Within PET-OMAD-S (machine-learned potential), In2SnPb [I-4m2] (-1% uniaxial deformation along [010]) (remark: doubtful: it relaxed to a cell whose proportions differ from the given one's by over 8%; without LO-TO splitting) is found to have an ω_max(Γ) of 92 cm⁻¹.
Within HSE06, In2C3N6 [C2/m] (+3% uniaxial deformation along [100]) (remark: without LO-TO splitting) is found to have an ω_max(Γ) of 2159 cm⁻¹.
Na2Fe2OTe2 [I4/mmm] was studied in CHGNet 0.3.0 (machine-learned potential) (remark: without LO-TO splitting), where its ω_max(Γ) equals 285 cm⁻¹.
Within r2SCAN, FrBa2F5 [I4/mmm] (remark: without LO-TO splitting) is found to have an ω_max(Γ) of 319 cm⁻¹.
Within MACE-MPA-0 (machine-learned potential), Ga3NAs2 [P3m1] (remark: without LO-TO splitting) is found to have an ω_max(Γ) of 517 cm⁻¹.
Within PBEsol, K3O4F [I4/mmm] (remark: without LO-TO splitting) is found to have an ω_max(Γ) of 1206 cm⁻¹.
Lu3GeS2 [P-3m1] was studied in PBEsol (remark: without LO-TO splitting), where its ω_max(Γ) equals 287 cm⁻¹.
tetragonal barium yttrium tantalate was studied in HSE06 (remark: without LO-TO splitting), where its ω_max(Γ) equals 824 cm⁻¹.
In4P3Bi [P-43m] (on the lattice of In4As3Bi) was studied in AM05 (remark: without LO-TO splitting), where its ω_max(Γ) equals 253 cm⁻¹.
Within HSE06, CsYIn2Br6 [R3] (constrained to the CsLaIn2Br6 lattice) (remark: without LO-TO splitting) is found to have an ω_max(Γ) of 174 cm⁻¹.
diphosphorus trisulfide (P2S3) [Pmn21] was studied in r²SCAN+D3(BJ) (remark: without LO-TO splitting), where its ω_max(Γ) equals 513 cm⁻¹.
Within PBEsol, Sr2CaSnTe2Se2 [P2/m] (+2.4% shear, axes [001] and [010]) (remark: without LO-TO splitting) is found to have an ω_max(Γ) of 214 cm⁻¹.
Within PBEsol, Ba2CoAgC [P4/mmm] (under 3 GPa) (remark: without LO-TO splitting) is found to have an ω_max(Γ) of 731 cm⁻¹.
RbBrF [I4/mmm] (constrained to the RbIF lattice) was studied in r2SCAN (remark: without LO-TO splitting), where its ω_max(Γ) equals 256 cm⁻¹.
Within HSE06, Sr3SSe2 [P-3m1] (+0.5% uniaxial deformation along [1-100]) (remark: without LO-TO splitting) is found to have an ω_max(Γ) of 233 cm⁻¹.
RuAl7 [P2/m] was studied in MACE-MPA-0 (machine-learned potential) (remark: without LO-TO splitting), where its ω_max(Γ) equals 328 cm⁻¹.
antiperovskite tetracobalt nitride (-1.5% biaxial strain parallel to (111)) was studied in SevenNet-0 (machine-learned potential) (remark: without LO-TO splitting), where its ω_max(Γ) equals 374 cm⁻¹.
Within r2SCAN, CsKLi2ZrSe4 [P2] (-1% uniaxial deformation along [100]) (remark: without LO-TO splitting) is found to have an ω_max(Γ) of 408 cm⁻¹.
Within r2SCAN, Ba2Au3Pb [Pmm2] (remark: without LO-TO splitting) is found to have an ω_max(Γ) of 123 cm⁻¹.
WRuNi2 [I-4m2] was studied in r2SCAN (remark: without LO-TO splitting), where its ω_max(Γ) equals 245 cm⁻¹.
Rb3ClBr2 [P-3m1] (constrained to the Cs3ClBr2 lattice) was studied in MACE-MPA-0 (machine-learned potential) (remark: without LO-TO splitting), where its ω_max(Γ) equals 114 cm⁻¹.
Within r2SCAN, CsNa2YCl6 [R3] (remark: without LO-TO splitting) is found to have an ω_max(Γ) of 268 cm⁻¹.
SBr [Aea2] (at 2 GPa) was studied in HSE06+D3 (remark: without LO-TO splitting), where its ω_max(Γ) equals 564 cm⁻¹.
delafossite copper indium oxide [R-3m] was studied in PBEsol (remark: without LO-TO splitting), where its ω_max(Γ) equals 656 cm⁻¹. In experiments on it, the highest zone-centre phonon is 678 cm⁻¹ (3-layer polytype, powder, Raman).
Within PET-OMat-S (machine-learned potential), FeCu2Sn4 [I4/mmm] (remark: without LO-TO splitting) is found to have an ω_max(Γ) of 166 cm⁻¹.
Within PET-OMat-S (machine-learned potential), ZrZnGa [F-43m] (remark: without LO-TO splitting) is found to have an ω_max(Γ) of 231 cm⁻¹.
Within r2SCAN, HfZrCB [P4/mmm] (remark: without LO-TO splitting) is found to have an ω_max(Γ) of 586 cm⁻¹.
NiCu2Al [F-43m] (constrained to the PtCu2Al lattice) was studied in SevenNet-0 (machine-learned potential) (remark: without LO-TO splitting), where its ω_max(Γ) equals 225 cm⁻¹.
CdLa3O [Pm-3m] was studied in r2SCAN (remark: without LO-TO splitting), where its ω_max(Γ) equals 337 cm⁻¹.
Ti5Ga [Cmmm] (+1% uniaxial deformation along [001]) was studied in r2SCAN (remark: without LO-TO splitting), where its ω_max(Γ) equals 263 cm⁻¹.
NbIrCo2 [P4/mmm] was studied in N12 (remark: without LO-TO splitting), where its ω_max(Γ) equals 233 cm⁻¹.
Within optB88-vdW, In4N2PAs [I-42m] (remark: without LO-TO splitting) is found to have an ω_max(Γ) of 440 cm⁻¹.